Simulation summary

We ran DFT-PBEsol on ScGaAl2N4 (Pmm2) (+1.5% biaxial strain in the (001) plane) and found that its mean atomic volume is 11.7 Å³ per atom.
We ran WC on PdCuGa2 (P4/mmm) and found that its computed E_g is 0.00 eV.
When orthorhombic LaTaO4 (uniaxial ε_[010] = +2%, ε_⊥ = 0) is calculated with CAM-B3LYP, the computed E_g is 8.14 eV.
When Sn2HgZn3Te6 (P3m1) is calculated with MACE-MPA-0 (machine-learned potential), the ΔH_f is -0.30 eV per atom.
When AlAsO4 (P3121) is measured, the formation enthalpy is -1431.1 kJ/mol (298.15 K). We ran DFT (r2SCAN) on AlAsO4 (Fd-3m) and found that its ΔH_f is -1.92 eV per atom.
When In2ZrF6 (C2/m) (uniaxially strained by -1% along [100]) is calculated with HISS, the computed E_g is 3.57 eV.
When La3Al (I4/mmm) is calculated with BEEF-vdW, the mean atomic volume is 31.0 Å³ per atom.
When InGa2AlN2As2 (Pm) is calculated with DFT (r2SCAN) (remark: without LO-TO splitting), the highest optical phonon frequency at Γ is 524 cm-1.
When K2HfCl2I4 (C2/m) (uniaxially strained by +1.2% along [001]) is calculated with DFT (r2SCAN), the E(ε) − E(0) is 0.334 meV/atom and the uniaxial tensile stress (negative in compression) is 0.230 GPa.
When unstrained CuSiO3 (dehydrated dioptase, R-3) is measured, the band gap is 3.52 eV (powder, 300 K, UV-VIS reflectance). We ran r2SCAN-L on CuSiO3 (Pmma) (biaxially strained by -1% in the (001) plane) (remark: not the ground state) and found that its computed E_g is 0.88 eV.
When MgGa4O7 (C2/c) (pressure: 1.5 GPa) is calculated with DD-r2SCANH, the computed E_g is 6.26 eV.
Experimentally, SrPbO3 (Pnma) has a band gap of 1.76 eV (optical). When SrPbO3 (C2/m) is calculated with DFT-PBEsol, the computed E_g is 0.89 eV.